First-principles data

When a neutral Au-site vacancy (site 1 of 3) in Ba2Au4In3Sb (barium gold indium antimonide) in P-4m2 (simulation box of 30 atoms) is calculated with DFT (PBEsol) (remark: doubtful: it relaxed to a cell whose proportions differ from the given one's by over 8%), the density of states N(E) averaged over approximately EF ± 0.4 eV is 0.529 states/eV per atom. We ran HSE06 hybrid DFT on a (010) slab of FeCoSi (iron cobalt silicide) (~7 Å thick, outermost Co replaced by Rh) and found that its net magnetization is 1.15 μB per atom. We ran MEAM (force field) on intermetallic MnFe3Ni(110) in I4mm (5.9 Å thick) and found that its γ_surf is 2.02 J m-2. We ran PET-OMAD-S (machine-learned potential) on Ta2TiSiC4 in P3m1 and found that its Voigt–Reuss–Hill shear modulus is 77.00 GPa, its Young's modulus (Voigt–Reuss–Hill average) is 204.2 GPa, its elastic stiffness constant C11 is 308.8 GPa, its elastic stiffness constant C12 is 133.6 GPa, its elastic stiffness constant C13 is 134.9 GPa and its elastic stiffness constant C33 is 338.7 GPa. When VTaO4 in I41md is calculated with TASK, the maximum atom-resolved spin moment is 1.982 Bohr magnetons. We ran DFT (PBEsol) on a substitutional Nb impurity at the U site in UPt2Si2 (uranium platinum silicide) in Fmmm (on 1 of 6 sublattice sites) and found that its energy of substitution is 1.14 eV. We ran EAM (force field) on the (100) surface of Ag7Al in I4/mmm (4.0 Å film) and found that its γ_surf is 1.02 J m-2. We ran BEEF-vdW on VMoSi (vanadium molybdenum silicide) in P-62m and found that its volume per atom is 14.2 Å3/atom. When a neutral Co-on-Zr antisite (14-fold site) in Zr6CoSe2 in P31m (27-atom cell, from the pure elements) is calculated with DFT-LDA (remark: doubtful: it includes the strain energy of another functional's geometry), the defect formation enthalpy ΔHf is 1.79 eV. When a neutral Nb vacancy in Ta2NbSb in P42/mmc (32-atom cell, from the pure elements) is calculated with r2SCAN meta-GGA, the defect formation enthalpy ΔHf is 2.77 eV. When a neutral F-site vacancy in TlNiGaF6 (thallium nickel gallium fluoride) in P312 (simulation box of 27 atoms) is calculated with DFT (PBEsol), the computed energy gap between occupied and unoccupied states is 0.484 eV. When a substitutional Zr impurity at the Ti site in Ti2Nb2GaC3 (titanium niobium gallium carbide) in P63/mmc (with 8.33% zirconium) is calculated with DFT (PBEsol), the density of states N(E) averaged over approximately EF ± 0.4 eV is 0.451 states/eV per atom. When neutral antisite Nb on the Ru sublattice in intermetallic Nb2MoRu in P4/mmm (simulation box of 32 atoms) is calculated with r2SCAN meta-GGA, the mean outward displacement of first-shell atoms from the defect site is 0.015 Å and the largest atomic shift in the host crystal is 0.027 Å. When ZrPt5Zn4 in P4/mmm is calculated with vdW-DF3-opt2 (remark: doubtful: it includes the strain energy of another functional's geometry), the enthalpy of formation is -0.64 eV atom⁻¹. We ran r2SCAN meta-GGA on a substitutional O impurity at the F site (site 4 of 5) in NaZr2VF11 (sodium zirconium vanadium fluoride) in C2/m (on 1 of 22 sublattice sites) and found that its M_tot per cell is 5 Bohr magnetons and its maximum atom-resolved spin moment is 2.093 Bohr magnetons. When neutral antisite Sc on the Ir sublattice (site 1 of 2) in intermetallic Sc5Ir4Ga in P4/mmm (simulation box of 40 atoms) is calculated with r2SCAN meta-GGA (remark: doubtful: the moment doesn't fit the electron count, so bands are partly filled on this k-mesh), the M_tot per cell is 0.891 Bohr magnetons and the maximum atom-resolved spin moment is 0.280 Bohr magnetons. We ran PBEsol0 on CaWO4 in I41/a and found that its computed widest DOS gap near the Fermi level EF is 6.564 eV and its computed energy gap between occupied and unoccupied states is 6.564 eV. We ran DFT (PBEsol) on intermetallic RhCo(100) in I41/amd (5.4 Å thick) and found that its density of states N(E) averaged over approximately EF ± 0.2 eV is 1.954 states/eV per atom, its spin polarization near EF is -35.79 % and its maximum atom-resolved spin moment is 1.913 Bohr magnetons. We ran EAM (force field) on r-TiAl2(001) (12.1 Å thick) and found that its γ_surf is 1.09 J m-2. We ran PET-OMat-S (machine-learned potential) on a substitutional Au impurity at the Ni site in intermetallic FeNiAl2 in P4/mmm (on 1 of 8 sublattice sites) and found that its energy of substitution is 0.81 eV. When a neutral In interstitial in Y3PtAuAgIn3 in P3 (27-atom cell, from the pure elements) is calculated with HSE06 hybrid DFT (remark: doubtful: it includes the strain energy of another functional's geometry), the defect formation enthalpy ΔHf is 2.47 eV. When Sc4HfN4 (scandium hafnium nitride) in I4/m is calculated with PET-OMat-S (machine-learned potential), the elastic stiffness constant C44 is 120.7 GPa, the Voigt-Reuss-Hill Poisson ratio ν_VRH is 0.207, the polycrystalline P-wave velocity is 7.371 km/s, the transverse wave speed cT in a polycrystalline solid is 4.482 km/s and the θD from elastic constants is 628.1 K. When a substitutional Nb impurity at the Sn site in MgGa2SnN4 (magnesium gallium tin nitride) in I-42m (on 1 of 4 sublattice sites) is calculated with PET-OMat-S (machine-learned potential), the energy of substitution is -2.09 eV. We ran MS1 on Ruddlesden-Popper Ba2SnO4(100) in I4/mmm (4.2 Å thick) and found that its valence band maximum below the vacuum level is 4.22 eV. When the (10-11) facet of MgHfO3 (magnesium hafnium oxide) in R-3 (4.4 Å thick) is calculated with HSEsol, the electron affinity (EA) is 1.24 eV. When YHfIr2 in P4/mmm is calculated with PET-OMAD-S (machine-learned potential), the lowest zone-centre optic mode frequency (negative when imaginary) is 85.89 cm⁻¹. When intermetallic MgZn2Al2(100) in I4/mmm (11.6 Å thick) is calculated with HSE06 hybrid DFT, the computed bandgap is 0.00 eV. When Pd substituting for Si in chalcopyrite MgSiAs2 in I-42d (1 in 16) is calculated with HSE06 hybrid DFT, the computed widest DOS gap near the Fermi level EF is 0.524 eV, the M_tot per cell is 2 Bohr magnetons and the maximum atom-resolved spin moment is 0.400 Bohr magnetons. Experimentally, undoped MgSiAs2 (I-42d) has a band gap of 1.83 eV. When a substitutional In impurity at the Si site (site 2 of 5) in Ge6Si5C in Pmm2 (on 1 of 20 sublattice sites) is calculated with SevenNet-l3i5 (machine-learned potential), the energy of substitution is -0.11 eV. We ran HSE06 hybrid DFT on Mn2Co2SiGe(11-20) in P-6m2 (6.0 Å thick) and found that its computed bandgap is 0.00 eV. We ran SG4 on CoPS(010) in P21/c (5.3 Å thick) and found that its electron affinity (EA) is 4.74 eV. We ran r2SCAN meta-GGA on intermetallic CeRh2Sn2(100) in P4/nmm (4.4 Å thick) and found that its density of states N(E) averaged over approximately EF ± 0.2 eV is 0.791 states/eV per atom, its spin polarization near EF is 25.99 % and its maximum atom-resolved spin moment is 0.577 Bohr magnetons.